DFT results

Q: What does HSE give for Tl2Cu(SeO4)2·6H2O Tutton's salt?
A: The computed lowest direct bandgap is 4.26 eV and the computed electronic band gap E_g with SOC included is 4.22 eV.

Task: estimate the HSE result for rhombohedral TmCu3S3 (space group R-3) (remark: 4f levels left out).
Answer: computed lowest direct bandgap 2.54 eV

Q: What does HSE give for tetragonal La2Fe2O3S2 (space group I4/mmm)?
A: The computed lowest direct bandgap is 3.09 eV.

Q: What does HSE give for hexagonal BaMgSn (space group P63/mmc)?
A: The computed lowest direct bandgap is 0.52 eV and the computed electronic band gap E_g with SOC included is 0.00 eV.

Task: estimate the HSE result for BaSn(AsO4)2 (space group C2/m).
Answer: computed lowest direct bandgap 4.94 eV, computed electronic band gap E_g with SOC included 4.84 eV and computed minimum direct band gap with spin-orbit coupling 4.94 eV

Task: estimate the HSE result for Sc2RhAl (space group F-43m).
Answer: computed lowest direct bandgap 1.29 eV and computed electronic band gap E_g with SOC included 0.67 eV

Q: What does HSE give for monoclinic Tl2MgUSe4 (space group P2/m)?
A: The computed lowest direct bandgap is 1.86 eV.

Q: What does GW (G₀W₀@r2SCAN) give for tetragonal Ba2ThS6 (space group P42/nmc)?
A: The computed lowest direct bandgap is 3.00 eV, the VBM quasiparticle weight Z is 0.77, the Z factor at the conduction band edge is 0.79, the computed electronic band gap E_g with SOC included is 2.94 eV and the computed minimum direct band gap with spin-orbit coupling is 3.00 eV.
Experiment gives it a band gap of 2.46 eV (optical measurement).

Q: What does HSE give for Ag2In2Te3S (space group C2)?
A: The computed lowest direct bandgap is 1.06 eV, the computed electronic band gap E_g with SOC included is 0.91 eV and the computed minimum direct band gap with spin-orbit coupling is 0.91 eV.

Q: What does r2SCAN+U give for orthorhombic K2UBr5 (space group Pnma)?
A: The computed lowest direct bandgap is 2.34 eV and the computed electronic band gap E_g with SOC included is 2.18 eV.

Task: estimate the HSE result for KCaMnCl5 (space group C2/c).
Answer: computed lowest direct bandgap 5.68 eV

Task: estimate the HSE result for K2PbZnCl6 (space group R-3).
Answer: computed lowest direct bandgap 4.64 eV, computed electronic band gap E_g with SOC included 3.75 eV and computed minimum direct band gap with spin-orbit coupling 4.30 eV

Q: What does HSE give for monoclinic K2ZrBr4Cl2 (space group C2/m)?
A: The computed lowest direct bandgap is 3.87 eV and the computed electronic band gap E_g with SOC included is 3.83 eV.

Q: What does HSE give for monoclinic ordered Ba0.5Sr0.25Ca0.25Se (space group P2/m)?
A: The computed lowest direct bandgap is 2.78 eV, the computed electronic band gap E_g with SOC included is 2.63 eV and the computed minimum direct band gap with spin-orbit coupling is 2.65 eV.

Task: estimate the HSE result for triclinic C5H9NO5Rh (space group P-1).
Answer: computed lowest direct bandgap 3.94 eV and computed electronic band gap E_g with SOC included 3.88 eV

Task: estimate the HSE result for monoclinic C9H8MgN2O6 (space group Cc).
Answer: computed lowest direct bandgap 4.53 eV and computed electronic band gap E_g with SOC included 4.51 eV

Q: What does HSE give for CsKCrO4 (space group P21/m)?
A: The computed lowest direct bandgap is 4.66 eV and the computed electronic band gap E_g with SOC included is 4.66 eV.

Task: estimate the r2SCAN+rVV10 result for triclinic Tl4H4Te2O10·10H2O (space group P-1).
Answer: computed lowest direct bandgap 3.79 eV and computed electronic band gap E_g with SOC included 3.66 eV

Task: estimate the r²SCAN result for trigonal Tl3Zn2SnF9 (space group P-3m1).
Answer: computed lowest direct bandgap 3.06 eV and computed electronic band gap E_g with SOC included 2.83 eV

Q: What does HSE give for cubic Fr2AgSbBr6 (space group Fm-3m)?
A: The computed lowest direct bandgap is 2.67 eV, the computed electronic band gap E_g with SOC included is 1.47 eV and the computed minimum direct band gap with spin-orbit coupling is 2.61 eV.

Q: What does HSE give for triclinic ordered Ga1.5Al0.5O3 (space group P-1)?
A: The computed lowest direct bandgap is 4.66 eV and the computed electronic band gap E_g with SOC included is 4.63 eV.
In the lab, Ga1.5Al0.5O3 (alloy, monoclinic beta, C2/m) shows a band gap of 5.15 eV (film, XPS energy loss onset).

Task: estimate the r2SCAN+rVV10 result for tetragonal BaMgBr4 (space group I41/a).
Answer: computed lowest direct bandgap 4.98 eV

Task: estimate the HSE result for monoclinic C16H20N2 (space group P21/c).
Answer: computed lowest direct bandgap 3.77 eV and computed electronic band gap E_g with SOC included 3.77 eV

Q: What does HSE give for monoclinic CsKAgSb (space group P21/m)?
A: The computed lowest direct bandgap is 1.63 eV, the computed electronic band gap E_g with SOC included is 1.48 eV and the computed minimum direct band gap with spin-orbit coupling is 1.59 eV.

Task: estimate the HSE result for trigonal ordered Ba1.5Ca0.5GeO4 (space group P-3m1).
Answer: computed lowest direct bandgap 6.01 eV and computed electronic band gap E_g with SOC included 6.00 eV

Task: estimate the GW (G₀W₀@r2SCAN) result for monoclinic Sr3B2S6 (space group C2/c).
Answer: computed lowest direct bandgap 4.22 eV, VBM quasiparticle weight Z 0.79, Z factor at the conduction band edge 0.81, computed electronic band gap E_g with SOC included 4.20 eV and computed minimum direct band gap with spin-orbit coupling 4.22 eV

Task: estimate the HSE result for triclinic C13H9FN4O4 (space group P-1).
Answer: computed lowest direct bandgap 2.40 eV and computed electronic band gap E_g with SOC included 2.40 eV

Q: What does HSE give for tetragonal Fr2PoBr4Cl2 (space group I4/mmm)?
A: The computed lowest direct bandgap is 3.68 eV, the computed electronic band gap E_g with SOC included is 2.44 eV and the computed minimum direct band gap with spin-orbit coupling is 2.79 eV.

Task: estimate the HSE result for monoclinic LiTl3Pa2Te6 (space group C2/m).
Answer: computed lowest direct bandgap 1.83 eV

Q: What does HSE give for hexagonal CsAs (space group P-62m)?
A: The computed lowest direct bandgap is 1.28 eV and the computed electronic band gap E_g with SOC included is 1.20 eV.

Task: estimate the HSE result for rhombohedral LaAg3Cl6 (space group R-3).
Answer: computed lowest direct bandgap 4.61 eV and computed electronic band gap E_g with SOC included 4.51 eV

Task: estimate the HSE result for rhombohedral BaOsF6 (space group R-3).
Answer: computed lowest direct bandgap 2.30 eV